HSE predicts that Ba3NbSn2O9 (P-3m1) (remark: without LO-TO splitting) has a top zone-centre optical mode of 720 cm-1.
optB86b-vdW predicts that 1T-NbTe2 (No. 164) has a volume per atom of 26.5 Å3/atom. When NbTe2 (C2/m) is measured, the volume is 26.20 Å³/atom (diffraction).
GGA-PBEsol gives NbB (No. 11) an electronic DOS in a window of about ±0.4 eV centered on the Fermi energy of 0.244 states/eV per atom.
GGA-PBEsol gives AgLiZrHf (No. 99) (remark: without LO-TO splitting) a top zone-centre optical mode of 360 cm-1.
PBEsol+DMFT gives InNiMg (No. 107) (using the MgPtIn cell parameters) a largest lasting magnetic moment of any d shell in the paramagnetic regime of 0.077 μ_B, a max. d-shell μ_inst of 0.919 μ_B and a mass enhancement m*/m of 1.247.
LAK gives VAu (P4/nmm) a volume per atom of 16.4 Å3/atom.
r²SCAN predicts that ordered Mg0.5Cd0.25Zn0.25Te (No. 115) ((110) biaxial strain, ε = +1%) has a lattice parameter along the a axis of 4.514 angstrom, a c-axis length of 12.98 angstrom, a volumetric mass density of 4.628 g cm⁻³, a mean nearest-neighbor separation of 2.761 angstrom, a minimum first-shell coordination distance d_min of Mg of 2.792 angstrom and a longest Mg bond length in the first coordination shell of 2.800 angstrom.
r²SCAN gives B19 WIr (Pmma) (-1.5% biaxial strain in the (100) plane) a calculated band gap of 0.00 eV.
r²SCAN predicts that ordered Mg0.5Zn0.5Cu2 (No. 216) has an electronic DOS in a window of about ±0.2 eV centered on the Fermi energy of 0.389 states/eV per atom.
r2SCAN+rVV10 predicts that ordered Si2.5Ge0.5C2 (No. 82) has a volume per atom of 12.0 Å3/atom.
AM05 gives LiBaN (No. 107) a directionally averaged hole effective mass (harmonic mean) of 0.695 m_0.
PET-MAD-S 1.6 (machine-learned potential) gives AgPdSc (No. 63) (sheared by +3% between the [010] and [100] axes) a lowest Γ-point phonon frequency excluding acoustic modes (imaginary reported as negative) of 58.78 cm-1.
DFT-LDA gives B3AlP2As2 (R3m) an electronic DOS in a window of about ±0.2 eV centered on the Fermi energy of 0.145 states/eV per atom.
r²SCAN gives ordered In0.4Ga0.6As0.8Sb0.2 (No. 119) (remark: without LO-TO splitting) a top zone-centre optical mode of 257 cm-1.
HISS gives Hf2Ge (No. 140) ((001) biaxial strain, ε = -3%) a lowest Γ-point phonon frequency excluding acoustic modes (imaginary reported as negative) of 94.70 cm-1.
vdW-DF2 gives ordered Mg0.5Cd0.5Se0.5S0.5 (No. 109) a volume per atom of 22.5 Å3/atom.
HSE12s predicts that Ru3MoGe2 (No. 123) has a calculated band gap of 0.00 eV.
HSE gives ordered MgS0.25Se0.5Te0.25 (No. 115) a calculated band gap of 2.82 eV.
PET-OMat-S (machine-learned potential) predicts that NbTi (No. 74) has a volume per atom of 17.7 Å3/atom.
GGA-PBEsol gives MoTi3C3N (No. 38) a heat of formation of -0.98 eV per atom.
DFT-LDA gives PtCoRuW (No. 47) (remark: doubtful: it includes the strain energy of another functional's geometry) a heat of formation of -0.13 eV per atom.
rev-vdW-DF2 predicts that HfSc2N (No. 71) has a heat of formation of -1.03 eV per atom.
PET-OMat-S (machine-learned potential) predicts that Mg3La3CuAu2Zn3 (Imm2) has a shear sound speed (polycrystalline) of 1.384 km/s and a Debye temperature from elastic constants of 165.7 K.
PBEsol+SOC gives A15 V3Au (Pm-3n) (+2.4% biaxial strain in the (001) plane) a calculated band gap of 0.00 eV. Experimentally, unstrained V3Au (A15, Pm-3n) has a band gap of 0 eV (a metal, no gap).
r²SCAN gives MgCd2S3 (P-3m1) a volume per atom of 19.4 Å3/atom.
HSE gives Sn2V2Y (No. 139) (remark: doubtful: the cell is unstable against strain in DFT) an arithmetic mean of the Voigt and Reuss shear moduli of 40.18 GPa, a VRH-averaged elastic modulus E of 107.2 GPa, a c11 of 126.0 GPa, a c12 of 103.7 GPa, a c13 of 75.82 GPa and a c33 of 216.1 GPa.
PET-OMat-S (machine-learned potential) predicts that Bi2HfBa (No. 166) has a c44 of 37.75 GPa, a Voigt-Reuss-Hill Poisson ratio ν_VRH of 0.272, a speed of sound (longitudinal, polycrystalline) of 2.924 km/s, a shear sound speed (polycrystalline) of 1.637 km/s and a Debye temperature from elastic constants of 166.5 K.
r²SCAN gives In2NP (No. 156) (under 1 GPa) a lowest Γ-point phonon frequency excluding acoustic modes (imaginary reported as negative) of 31.74 cm-1.
GGA-PBEsol predicts that Sb3GaS3Se3 (No. 146) (using the In3GaS3Se3 cell parameters) has a mean nearest-neighbor separation of 2.517 angstrom and an average Sb-site bond length (6 nearest neighbors) of 2.721 angstrom.
r²SCAN predicts that TiMnRhSn (F-43m) (on the lattice of TiMnCoSn) has a largest on-site spin moment of 0.000 μ_B.
r2SCAN+D4 gives Cs2AgAs (Cmcm) (+4.5% biaxial strain in the (001) plane) an elastic strain energy of 13.68 meV per atom and an average in-plane stress (σxx + σyy)/2 (tensile > 0) of 1.217 GPa.
r²SCAN gives MgCdC2N4 (R-3m) (1 + 1 superlattice) a directionally averaged hole effective mass (harmonic mean) of 1.205 m_0.